Simulation summary

crystal  symmetry  system  method  remark  result  experimental value
WP  I4_1md  -  r2SCAN-L  -  atomic volume 14.7 Å3/atom  WP (Pnma): volume = 14.39 Å³/atom (diffraction)
CmCo2  Fd-3m  -  DFT (PBEsol)  not the ground state  E_f -0.17 eV per atom  -
Be2HgZnSe4  P3m1  -  PET-OMat-S+D3(BJ) (machine-learned potential)  -  atomic volume 21.0 Å3/atom  -
CsK2Bi  Immm  -  DFT (PBEsol)  doubtful: the cells may differ in a second way, such as a distortion that only some of them made, so their differences needn't come from the stated change  Γ-point frequency of the computational cell's topmost phonon branch 120.9 cm⁻¹  -
LiMgHgSb  F-43m  -  hybrid DFT (HSE06)  -  E_f -0.40 eV per atom  -
InAl2GaP2Sb2  Pm  -  DFT (PBEsol)  -  E_f -0.23 eV per atom  -
MoRu  Pmma  -  PET-OMAD-S (machine-learned potential)  without LO-TO splitting  ω_max(Γ) 230 cm⁻¹  -
BaMgPd2In2  P-3m1  -  rSCAN  -  density of electronic states g(E) within roughly 0.2 eV on either side of the Fermi level 0.533 states/eV per atom  -
cubic InP  F-43m  applied [110]–[001] shear of +1.2%  DD-RSH-CAM  -  calculated electronic band gap 1.31 eV  unstrained InP (F-43m): band gap = 1.35 eV (300 K)
AlIn3P4  P-43m  -1% uniaxial strain along [111]  PBE0  -  calculated electronic band gap 2.69 eV  AlIn3P4 (alloy, P63mc): band gap = 2.05 eV (nanostructure, 300 K, cathodoluminescence)
AlGaN2  R3m  (0001) plane strained biaxially by -0.8%  PET-OMAD-S+D3(BJ) (machine-learned potential)  -  atomic volume 10.6 Å3/atom  -
Sn3VS7Te  P3m1  -  optB86b-vdW  -  magnetic moment per atom 0.10 μ_B/atom  -
La2AgCuSi2  P-6m2  -  DFT (r2SCAN)  -  a-axis lattice constant 4.361 Å; unit cell dimension c 8.250 Å; density 6.177 g/cm³; average nearest-neighbor distance 2.754 Å  -
Sn4Zn2S3Se3  P3m1  -  DFT (LDA)  without LO-TO splitting  ω_max(Γ) 337 cm⁻¹  -
In2Al2As3P  Pmm2  -  evGW0@r2SCAN  -  calculated electronic band gap 1.84 eV  -
SrMgPt2Si2  P-3m1  -  DFT (PBEsol)  -  bulk elastic modulus 98 GPa  -